Calculated properties

- Sn2Ag3Ni3 [#25], +0.8% strain applied along the [001] axis: MACE-MPA-0 (machine-learned potential) average volume per atom 16.1 A^3/atom
- TiZrHfPb3O9 [#156]: MACE-MPA-0 (machine-learned potential) average volume per atom 14.3 A^3/atom
- GeSiN2O [#1], 64% unlike-species pairs, P1 ordering: DFT (PBEsol) average volume per atom 12.9 A^3/atom
- Li5PS4Cl2 [Amm2], -1.5% uniaxial strain along [010]: DFT-LDA average volume per atom 17.2 A^3/atom
- beta-Al2Ca3N4, +1% strain applied along the [001] axis: PET-OMat-S (machine-learned potential) average volume per atom 13.6 A^3/atom; vs experiment: unstrained Al2Ca3N4 (C2/c): volume = 13.42 Å³/atom (293 K, diffraction)
- Al3YB2N6 [#156]: DFT (PBE) average volume per atom 10.2 A^3/atom
- GaInAs2 [#156]: PET-OMat-S+D3(BJ) (machine-learned potential) average volume per atom 25.8 A^3/atom
- CaF2 [Fm-3m], +2% uniaxial strain along [001]: PET-OMat-S (machine-learned potential) average volume per atom 14.2 A^3/atom; vs experiment: unstrained CaF2 (Fm-3m): volume = 13.58 Å³/atom (diffraction)
- trigonal Te [P3221]: MACE-MPA-0+D3(BJ) (machine-learned potential) (remark: doubtful: it relaxed to a cell whose proportions differ from the given one's by over 8%) average volume per atom 30.9 A^3/atom; vs experiment: volume = 33.77 Å³/atom (diffraction)
- rutile hafnium dioxide: rev-vdW-DF2 average volume per atom 12.3 A^3/atom; vs experiment: HfO2 (P21/c): volume = 11.53 Å³/atom (diffraction)
- hafnium zirconate (HfZrO4) [#166]: LAK average volume per atom 11.1 A^3/atom
- In9Ni2Pt11 [#12]: DFT (PBE) average volume per atom 17.7 A^3/atom
- PtZrSi [#93]: PET-OMAD-S (machine-learned potential) average volume per atom 18.9 A^3/atom; vs experiment: PtZrSi (Pnma): volume = 16.17 Å³/atom (295 K, diffraction)
- Cd3MgSe4 [#38]: DFT (r2SCAN) average volume per atom 28.3 A^3/atom
- Nb4CN3 [#164], +0.5% strain applied along the [0001] axis: SevenNet-0 (machine-learned potential) average volume per atom 11.4 A^3/atom
- NiPdP [#189]: DFT (PBEsol) average volume per atom 12.2 A^3/atom
- In7P6As [#44], -1% strain applied along the [001] axis: DFT (PBE) average volume per atom 26.7 A^3/atom
- CdMgNa2 [#194]: PET-MAD-S 1.6 (machine-learned potential) average volume per atom 27.7 A^3/atom
- Be2KBO3F2 [#155], -0.8% strain applied along the [11-20] axis: DFT (PBEsol) average volume per atom 11.8 A^3/atom; vs experiment: unstrained Be2KBO3F2 (R32): volume = 11.78 Å³/atom (diffraction)
- Cd4P2Se [#187]: PET-OMAD-S (machine-learned potential) average volume per atom 27.0 A^3/atom
- GeBi3SbSe7 [#156]: rev-vdW-DF2 average volume per atom 27.4 A^3/atom
- Rb2ClBr [#99]: DFT-LDA average volume per atom 28.6 A^3/atom
- NbTa5N6 [#174], -2.4% strain applied along the [11-20] axis: DFT (PBEsol) average volume per atom 11.1 A^3/atom
- NbMo3S7Se [Pm], -3% biaxial strain in the (001) plane: r2SCAN+D3(BJ) average volume per atom 17.6 A^3/atom